compound  symmetry  system  functional  remark  result  observed
PbHg2SSe2  #156  -  r2SCAN+rVV10  -  DOS near EF (about ±0.2 eV) 0.149 states/eV per atom  -
NbIr2Al3  P4/mmm  -  LDA  -  DOS near EF (about ±0.2 eV) 0.234 states/eV per atom  -
AlAuB4  P6/mmm  -  WC  -  DOS near EF (about ±0.2 eV) 0.137 states/eV per atom  -
Ag3In2Sn2  #107  -  LDA  -  DOS near EF (about ±0.2 eV) 0.310 states/eV per atom  -
Ta2Co2Al  P4/mbm  +3% biaxial strain in the (001) plane  MS-B86bl  doubtful: the k-mesh, or the interpolation on it, may be too coarse  DOS near EF (about ±0.2 eV) 0.721 states/eV per atom  -
CrMg2AuN  #123  -  LDA  not the ground state  DOS near EF (about ±0.2 eV) 0.575 states/eV per atom; degree of spin polarisation around EF -7.79 %; largest on-site spin moment 2.381 μB  -
NiAu2CuSn4  #12  -  SG4  -  DOS near EF (about ±0.2 eV) 0.349 states/eV per atom  -
Ti2V2C3N  #166  -  PBEsol  -  DOS near EF (about ±0.2 eV) 0.440 states/eV per atom; arithmetic mean of the Voigt and Reuss shear moduli 214.8 GPa; Hill-averaged Young's modulus 522.2 GPa; stiffness matrix element C11 583.5 GPa; stiffness matrix element C12 145.5 GPa; stiffness matrix element C13 186.1 GPa  Ti2V2C3N (alloy, Fm-3m): Young's modulus 450 GPa (sound velocity)
TaMnIrNi  #47  -  WC  -  DOS near EF (about ±0.2 eV) 0.860 states/eV per atom; mean Fermi velocity ⟨vF⟩ 3.191 10⁵ m/s; degree of spin polarisation around EF 7.56 %; largest on-site spin moment 1.876 μB; local orbital moment on the most magnetic species 0.028 μB  -
Ag4Ni4Bi  #139  at the lattice parameters of Ag4Cd4Bi  r2SCAN  -  DOS near EF (about ±0.2 eV) 0.585 states/eV per atom; degree of spin polarisation around EF -41.62 %; largest on-site spin moment 0.818 μB  -
Ba2TaO4  #139  [001] axis strained uniaxially by +0.8%  HSE06  -  DOS near EF (about ±0.2 eV) 0.257 states/eV per atom; energy relative to the unstrained structure 0.486 meV per atom; uniaxial stress (+ tensile, − compressive) 1.346 GPa  -
Ti3VC4  #65  -  PBEsol  -  DOS near EF (about ±0.2 eV) 0.319 states/eV per atom  -
Al  Fm-3m  -  r2SCAN  -  DOS near EF (about ±0.2 eV) 0.369 states/eV per atom; mean Fermi velocity ⟨vF⟩ 14.87 10⁵ m/s; arithmetic mean of the Voigt and Reuss shear moduli 40.95 GPa; Hill-averaged Young's modulus 107.1 GPa; energy relative to the Pm-3n phase -89.01 meV per atom; Poisson's ratio (Hill) 0.307  shear modulus 26.1 GPa (293 K), Young's modulus 72 GPa (fcc, 293 K), Poisson's ratio 0.35 (fcc)
Zr2Ru6C  Fm-3m  -  LDA  -  DOS near EF (about ±0.2 eV) 0.886 states/eV per atom  -
FeB-type ZrGe  -  -1.5% (001) biaxial strain  WC  -  DOS near EF (about ±0.2 eV) 0.232 states/eV per atom  -
Mn7Sn  #225  -  LDA  -  DOS near EF (about ±0.2 eV) 1.590 states/eV per atom; degree of spin polarisation around EF -17.74 %; largest on-site spin moment 3.381 μB  -
Hf5Os4Co  P4/mmm  +3% biaxial strain in the (001) plane  r2SCAN  doubtful  DOS near EF (about ±0.2 eV) 0.300 states/eV per atom  -
Co3Ga  #63  moments aligned ferromagnetically  HSE06  doubtful: the cell isn't fully relaxed  DOS near EF (about ±0.2 eV) 0.302 states/eV per atom; degree of spin polarisation around EF -21.59 %; largest on-site spin moment 2.218 μB  -
HfSiC2  #25  -  LDA  -  DOS near EF (about ±0.2 eV) 0.377 states/eV per atom  -
NbMnFe  #74  [100] axis strained uniaxially by +2%  LAK  -  DOS near EF (about ±0.2 eV) 1.136 states/eV per atom  -
Nb3Cr  P4/mmm  -  r2SCAN  -  DOS near EF (about ±0.2 eV) 1.145 states/eV per atom; mean Fermi velocity ⟨vF⟩ 4.666 10⁵ m/s; energy relative to the C2/m phase -12.28 meV per atom  -
Mn4Co3Ni  #139  -  r2SCAN  -  DOS near EF (about ±0.2 eV) 0.693 states/eV per atom; degree of spin polarisation around EF 84.19 %; largest on-site spin moment 3.290 μB; local orbital moment on the most magnetic species 0.013 μB  -
Ni3Co3Ga2  Pmmm  +1.2% biaxial strain in the (001) plane  TASK  -  DOS near EF (about ±0.2 eV) 0.853 states/eV per atom; degree of spin polarisation around EF -65.24 %; largest on-site spin moment 1.800 μB  -
Ta4Pt5Pd  #123  at the lattice parameters of V4Pt5Pd  PBEsol  -  DOS near EF (about ±0.2 eV) 0.550 states/eV per atom  -